Formula; Symmetry; System; Method; Remark; Result; experiment
Br3Cl5Zr2; P1; -; PET-MAD-S 1.6+D3(BJ) (machine-learned potential); -; atomic volume 29 Å³ per atom; -
CdHgSnTe4; I-4; -; PBE0; -; calculated minimum direct energy gap 1.472 eV; -
N3Sc2Y; I4/mmm; -; PET-OMat-S (machine-learned potential); -; lowest ω_opt(Γ) (< 0 if imaginary) 110.0 cm-1; -
MoNi6Si6; P6/mmm; biaxial ε∥ = +2.4%, (0001) plane; optB86b-vdW; doubtful; average DOS within approximately ±0.4 eV of the Fermi level 0.424 states/eV per atom; -
Zn2As2O7 (zinc pyroarsenate); C2/m; -; DFT-PBE; -; mean bond length between the As site and its 4 nearest neighbours 1.721 Å; -
RhCo3Pt; R3m; +0.8% biaxial strain in the (0001) plane; DFT (LDA); -; "average DOS within approximately ±0.2 eV of the Fermi level 1.371 states/eV per atom; degree of spin polarisation around EF -26.49 %; largest atomic spin magnetic moment 1.686 μB"; -
cinnabar-phase cadmium(II) telluride; -; (0001) in-plane biaxial strain of +1.5%, no out-of-plane cell relaxation; PBE+D3(BJ); -; "energy relative to the unstrained structure 7.075 meV per atom; average in-plane stress (tensile positive) 0.014 GPa"; -
GaSb (gallium(III) antimonide); -; biaxial ε∥ = +2%, (001) plane; DFT-PBEsol; -; atomic volume 29 Å³ per atom; -
AgO2; Fd-3m; -; vdW-DF2; doubtful; average DOS within approximately ±0.4 eV of the Fermi level 1.152 states/eV per atom; -
BeO4Zn3; P3m1; -; DFT-PBEsol; -; "cell length a 3.089 Å; unit-cell edge length c 10.28 Å; volumetric mass density 5.265 g/cm^3; mean distance to the closest neighbouring atom 1.844 Å"; -
TiN (titanium(III) nitride); -; -; DFT-r2SCAN; without LO-TO splitting; ω_max(Γ) 523 cm-1; -
Al2BiO6Ru; R3; at the lattice parameters of BiRuFe2O6; DFT-PBE; -; magnetization M 0.1 Bohr magnetons per atom; -
epsilon-Ag3Sn; Pmmn; -0.8% biaxial strain in the (001) plane; PET-OMAD-S (machine-learned potential); -; atomic volume 18 Å³ per atom; unstrained Ag3Sn (Pmmn): volume = 18.49 Å³/atom (diffraction)
FeNi2O6Te; R3; (0001) in-plane biaxial strain of +2%, no out-of-plane cell relaxation; DFT-PBE; "not the ground state; doubtful"; "average DOS within approximately ±0.2 eV of the Fermi level 0.236 states/eV per atom; degree of spin polarisation around EF -89.46 %; largest atomic spin magnetic moment 3.844 μB; energy relative to the unstrained structure 9.816 meV per atom"; -
HgLi4PbRh2; R3m; -; DFT-PBEsol; -; average DOS within approximately ±0.2 eV of the Fermi level 0.354 states/eV per atom; -
Nb4Ru8TaTi3; P4mm; biaxial ε∥ = -0.5%, (100) plane; DFT-r2SCAN; doubtful; energy relative to the unstrained structure 1.334 meV per atom; -
AlB2-type zirconium boride; P6/mmm; -; DFT (LDA); -; average DOS within approximately ±0.2 eV of the Fermi level 0.103 states/eV per atom; -
Mo2Se7TeW2; Pm; -; PBE0@PBE; -; calculated minimum direct energy gap 2.114 eV; -
Sb4S3Te3; -; sheet; DFT-PBE; doubtful; electron affinity χ 5.0 eV; -
Ba2IrO4; I4/mmm; -; MACE-MPA-0 (machine-learned potential); -; atomic volume 16 Å³ per atom; -
AlB3As4; P-43m; -4.5% biaxial strain in the (001) plane; DFT-PBEsol; -; atomic volume 15 Å³ per atom; -
AuHf2; I4/mmm; -; DFT (LDA); -; lowest ω_opt(Γ) (< 0 if imaginary) 86.89 cm-1; -
GaO3Sc; C2/m; -; SevenNet-0+D3(BJ) (machine-learned potential); without LO-TO splitting; ω_max(Γ) 704 cm-1; -
NbMoC2; Pmm2; +1% biaxial strain in the (001) plane, other dimensions held; DFT-r2SCAN; -; "mean distance to the closest neighbouring atom 2.227 Å; shortest C–X distance (X in the first shell) 2.199 Å; maximum distance from C to its first-shell neighbors 2.283 Å"; -